Calculated properties

Experimentally, Ti (α (hcp), P63/mmc) has a bulk modulus of 105.1 GPa. At the GFN1-xTB (tight binding) level, Ti [Fm-3m] shows a bulk modulus K of 155 GPa.
In experiments on Sn (I41/amd), the volume is 27.06 Å³/atom (298 K, diffraction). According to DFT (PBE), Sn [P6_3/mmc] has a cell volume per atom of 37.3 Å3/atom.
According to MACE-MPA-0 (machine-learned potential), Fe1 Pt3 Ti2 [R-3m] has a softest optical mode frequency at q = 0 (negative if unstable) of -61.40 1/cm.
Measurements on unstrained Ag2 Si2 Sr1 (I4/mmm) find a volume of 20.11 Å³/atom (diffraction). According to PBE+D3, Ag2 Si2 Sr1 [I4/mmm] (+1% biaxial strain in the (001) plane) has a cell volume per atom of 20.2 Å3/atom.
According to HSE06@PBE, a sheet of Pb1 Te1 has a CBM depth below vacuum of 3.03 eV.
According to DFT (PBEsol), Ag2 Cu1 Sn1 [Pmm2] has a density of states N(E) averaged over approximately E_F ± 0.2 eV of 0.278 states/eV per atom.
According to HSE06@PBE, tetragonal LaOCl (+1.5% biaxial strain in the (001) plane) has a theoretical lowest direct band-gap energy E_dir of 6.548 eV.
According to DFT (PBEsol), O2 Pb1 Se1 Ti1 [Pmm2] has a cell volume per atom of 17.5 Å3/atom.
At the optB88-vdW level, WS2 [P63/mmc] (+3.6% biaxial strain in the (0001) plane) shows a softest optical mode frequency at q = 0 (negative if unstable) of 27.17 1/cm.
At the DFT (PBEsol) level, ordered In0.5Ga0.25Al0.25O [P-3m1] shows a softest optical mode frequency at q = 0 (negative if unstable) of 43.95 1/cm.
At the DFT-LDA level, In2 O1 [Pn-3m] shows a density of states N(E) averaged over approximately E_F ± 0.2 eV of 0.494 states/eV per atom.
According to SevenNet-l3i5 (machine-learned potential), Al1 B2 N3 [Cmc2_1] has a ΔE_f of -1.04 eV per atom.